DFT results

Q: What does GGA-PBE give for trigonal PtSiCSn (space group P3m1)?
A: The a-axis lattice constant is 3.315 Å, the c-axis length is 14.03 Å, the crystallographic density D_x is 8.805 g/cc, the average nearest-neighbor distance is 2.157 Å, the shortest Sn nearest-neighbour distance is 2.120 Å and the longest center-to-vertex distance in the Sn coordination polyhedron is 2.774 Å.

Task: estimate the GGA-PBE result for rhombohedral Hf3Zr2N5 (space group R-3m) (uniaxial [010] strain of +1.5%).
Answer: volume per atom 11.9 A^3/atom

Q: What does PBE+D3(BJ) give for orthorhombic SiGeN2F2 (space group Cmmm)?
A: The a-axis lattice constant is 5.856 Å, the unit-cell parameter b is 7.400 Å, the c-axis length is 2.834 Å, the crystallographic density D_x is 4.509 g/cc, the average nearest-neighbor distance is 1.875 Å and the longest center-to-vertex distance in the N coordination polyhedron is 1.813 Å.

Task: estimate the rev-vdW-DF2 result for α-calcium fluoride ((001) biaxial strain, ε_∥ = +2.4%, ε_⊥ = 0).
Answer: E_strain 9.577 meV atom⁻¹ and ⟨σ_∥⟩ (tension positive) 4.367 GPa

Task: estimate the GGA-PBEsol result for KScHf2O6 (space group P4/mmm).
Answer: calculated energy band gap 1.74 eV

Task: estimate the WC result for monoclinic Cu2InAlO4 (space group P2/m).
Answer: volume per atom 11.7 A^3/atom

Q: What does GGA-PBEsol give for trigonal Te2MoO9 (space group P-3m1) (3 GPa)?
A: The volume per atom is 13.3 A^3/atom.

Task: estimate the PET-OMAD-S (machine-learned potential) result for orthorhombic HfTa3Si4 (space group Pmm2).
Answer: E_f -0.39 eV/atom

Q: What does GGA-PBE give for orthorhombic WAl2B2 (space group Imm2) (remark: doubtful: it includes the strain energy of another functional's geometry)?
A: The E_f is 0.12 eV/atom.

Task: estimate the GGA-PBE result for Co2Al5 (space group P63/mmc) (+0.8% biaxial strain in the (0001) plane).
Answer: average DOS within approximately ±0.4 eV of the Fermi level 0.281 states/eV per atom

Q: What does rSCAN give for SnGe2Sb2Te6 (space group R3m)?
A: The average DOS within approximately ±0.4 eV of the Fermi level is 0.225 states/eV per atom.

Task: estimate the PBE+U result for Li3FeO3 (space group Pnma).
Answer: a-axis lattice constant 5.859 Å, unit-cell parameter b 5.840 Å and c-axis length 8.391 Å

Q: What does DFT-LDA give for 1T-hafnium diselenide (space group P-3m1)?
A: The volume per atom is 23.2 A^3/atom.

Task: estimate the MACE-MPA-0 (machine-learned potential) result for PbFCl-type zirconium oxysulfide ((110) biaxial strain, ε_∥ = -3.6%, ε_⊥ = 0).
Answer: E_strain 52.38 meV atom⁻¹ and ⟨σ_∥⟩ (tension positive) -18.55 GPa

Task: estimate the PBE+SOC result for an isolated sheet of gallium selenide.
Answer: VBM depth below vacuum 5.80 eV

Q: What does DFT-LDA give for chalcopyrite magnesium silicon phosphide (space group I-42d) ((001) biaxial strain, ε_∥ = +3%, ε_⊥ = 0)?
A: The hole effective mass (harmonic mean over directions) is 0.307 m0.

Task: estimate the GGA-PBE result for shandite Co3InSnS2 (ε_biax = -1.5% in the (11-20) plane).
Answer: a-axis lattice constant 5.257 Å, c-axis length 13.42 Å, crystallographic density D_x 7.271 g/cc, average nearest-neighbor distance 2.302 Å, shortest Sn nearest-neighbour distance 2.628 Å and longest center-to-vertex distance in the Sn coordination polyhedron 2.677 Å
In the lab, unstrained Co3InSnS2 (shandite-type, R-3m) shows a = 5.311, c = 13.476 Å (hexagonal setting, powder X-ray diffraction).

Q: What does GGA-PBEsol give for tetragonal HfZr2S6 (space group I4/mmm)?
A: The E_f is -1.33 eV/atom.

Q: What does GGA-PBEsol give for trigonal Li2CoNiO4 (space group P-3m1)?
A: The average DOS within approximately ±0.2 eV of the Fermi level is 0.470 states/eV per atom, the electron spin polarization in an energy window around E_F is 82.64 % and the largest local magnetic moment (spin contribution) is 0.786 Bohr magnetons.

Task: estimate the BLYP result for tetragonal Fe3Cu3Sb2 (space group P-4m2).
Answer: average DOS within approximately ±0.2 eV of the Fermi level 0.766 states/eV per atom, electron spin polarization in an energy window around E_F -45.49 % and largest local magnetic moment (spin contribution) 2.380 Bohr magnetons

Q: What does r²SCAN give for hexagonal NbRuN2 (space group P-6)?
A: The average DOS within approximately ±0.4 eV of the Fermi level is 0.580 states/eV per atom.

Q: What does GFN1-xTB (tight binding) give for rutile (titanium dioxide) (uniaxial [001] strain of +1.5%)?
A: The E_strain is 1.568 meV atom⁻¹ and the uniaxial stress (tension positive) is 3.545 GPa.

Task: estimate the DFT-LDA result for hexagonal In3GaN4 (space group P6_3mc).
Answer: a-axis lattice constant 6.832 Å, c-axis length 5.542 Å, crystallographic density D_x 6.971 g/cc, average nearest-neighbor distance 2.007 Å, shortest Ga nearest-neighbour distance 1.925 Å and longest center-to-vertex distance in the Ga coordination polyhedron 1.954 Å

Q: What does GGA-PBE give for orthorhombic Cd3ZnTe2Se2 (space group Cmm2) (ε_biax = +1% in the (010) plane)?
A: The calculated energy band gap is 0.44 eV.